vdW-DF-C09 run on Zr-Ag-Cu compound ZrAgCu4 (No. 216) finished: density of states N(E) averaged over approximately EF ± 0.2 eV = 0.542 states/eV per atom
r2SCAN+D4 run on wurtzite ZnO, -0.75% biaxial strain parallel to (10-10) finished: average volume per atom = 11.6 Å³/atom [experiment: unstrained ZnO (P63mc): volume = 11.80 Å³/atom (diffraction)]
HISS+SOC run on CsLiAu2F8 (cesium lithium gold fluoride) (No. 44) finished: calculated lowest direct bandgap = 5.359 eV
HSEsol run on CuV2O6 (copper vanadium oxide) (No. 2), ε_[001] = -0.5%, uniaxial finished: calculated Eg = 3.36 eV
r2SCAN meta-GGA run on ordered SnS0.2Se0.8 (No. 139) finished: formation enthalpy = -0.40 eV atom⁻¹
HSE06+D3(BJ) run on ordered Al2Se1.5S1.5 (No. 8), ε_[001] = +1%, uniaxial finished: calculated Eg = 2.22 eV
GGA-PBEsol run on Cd4BeMgSe2Te4 (No. 5) finished: bulk modulus B = 46 GPa
GGA-PBEsol run on Hf-Pt-Pd compound HfPtPd2 (No. 123) finished: calculated Eg = 0.00 eV
rev-vdW-DF2 run on ZrTi2N3 (zirconium titanium nitride) (No. 129) finished: density of states N(E) averaged over approximately EF ± 0.4 eV = 0.407 states/eV per atom
GGA-PBEsol run on Ca-Mg-Sc-In compound CaMgSc4In6 (No. 12) finished: polycrystalline longitudinal sound velocity = 4.238 km/s, transverse elastic wave velocity in the polycrystal = 2.334 km/s, Debye temperature ΘD from the average sound velocity = 273.9 K
DFT-LDA run on GaSnSe3 (gallium tin selenide) (No. 162) finished: formation enthalpy = -0.28 eV atom⁻¹
GGA-PBEsol run on Co-Ni-Cu compound CoNiCu (No. 44) (remark: without LO-TO splitting) finished: highest Γ-point phonon frequency = 268 cm^-1
GGA-PBEsol run on ZrVNb2N4 (zirconium vanadium niobium nitride) (No. 25) finished: density of states N(E) averaged over approximately EF ± 0.2 eV = 0.448 states/eV per atom, shear modulus (VRH average) = 178.3 GPa, aggregate Young's modulus Y (VRH) = 449.2 GPa, Voigt-Reuss-Hill Poisson ratio ν_VRH = 0.260, polycrystalline longitudinal sound velocity = 8.421 km/s, transverse elastic wave velocity in the polycrystal = 4.797 km/s
r2SCAN+rVV10 run on In7NP6 (I-4m2) finished: hole eff. mass (directional harmonic avg.) = 0.149 m_0
PET-OMat-S (machine-learned potential) run on Sn2Ge2S3Se (No. 8), +2% biaxial strain parallel to (001) finished: average volume per atom = 24.9 Å³/atom
r2SCAN+D3(BJ)-ATM run on InGaAl3P5 (Imm2), +1% biaxial strain in the (001) plane finished: E_strained − E_unstrained = 1.710 meV per atom, direction-averaged in-plane stress σip (positive for tension) = 1.275 GPa
rev-vdW-DF2 run on α-ZrNCl (remark: without LO-TO splitting) finished: highest Γ-point phonon frequency = 645 cm^-1 [experiment: ZrNCl (R-3m): highest zone-centre phonon = 605 cm⁻¹ (Raman scattering)]
SevenNet-l3i5 (machine-learned potential) run on SnSrN2O8 (No. 12) finished: lowest ω_opt(Γ) (< 0 if imaginary) = -56.19 cm^-1
GGA-PBEsol run on Ga4CO4 (No. 82), uniaxial strain ∥ [110]: +1.5%, transverse dimensions constant finished: static dielectric constant ε0 = 8.4
rVV10 run on ordered Zr0.5Ti0.5Se2 (No. 10), +1.5% biaxial strain parallel to (100) finished: calculated Eg = 0.00 eV
LDA+SOC run on MgYIr2Ga2 (P-3m1), -2% biaxial strain in the (0001) plane finished: density of states N(E) averaged over approximately EF ± 0.2 eV = 0.341 states/eV per atom
GGA-PBEsol run on BaGeP2S8 (No. 12) finished: lowest ω_opt(Γ) (< 0 if imaginary) = -45.08 cm^-1
PET-OMat-S (machine-learned potential) run on LiBeAs (lithium beryllium arsenide) (No. 194) finished: average volume per atom = 13.1 Å³/atom [experiment: LiBeAs (P4/nmm): volume = 14.57 Å³/atom (diffraction)]
r2SCAN meta-GGA run on InYGe2O7 (No. 5), +1% biaxial strain parallel to (001) finished: static dielectric constant ε0 = 10.3
DFT-LDA run on ZnAg2SiSe2S2 (No. 7) (remark: doubtful) finished: hole eff. mass (directional harmonic avg.) = 0.923 m_0
MS-B86bl run on CdHg2ZnTe4 (cadmium mercury zinc telluride) (No. 115) (remark: doubtful: the gap is so narrow that the bands may be crossed or inverted) finished: calculated lowest direct bandgap = 0.040 eV
optB88-vdW run on RuPdAs (ruthenium palladium arsenide) (No. 216) finished: average volume per atom = 16.6 Å³/atom
PET-OMat-S (machine-learned potential) run on Al2SiSe (No. 122) finished: bulk modulus B = 58 GPa
GGA-PBEsol run on Sc6As2PSe3 (No. 12) finished: average volume per atom = 19.4 Å³/atom
GGA-PBEsol run on LaBiO2Se (I4mm) finished: formation enthalpy = -2.07 eV atom⁻¹
optB88-vdW run on ordered MoSi0.5Ge0.5 (No. 38) finished: density of states N(E) averaged over approximately EF ± 0.2 eV = 0.591 states/eV per atom
OFR2 run on AlZnPTe (No. 160) finished: formation enthalpy = -0.50 eV atom⁻¹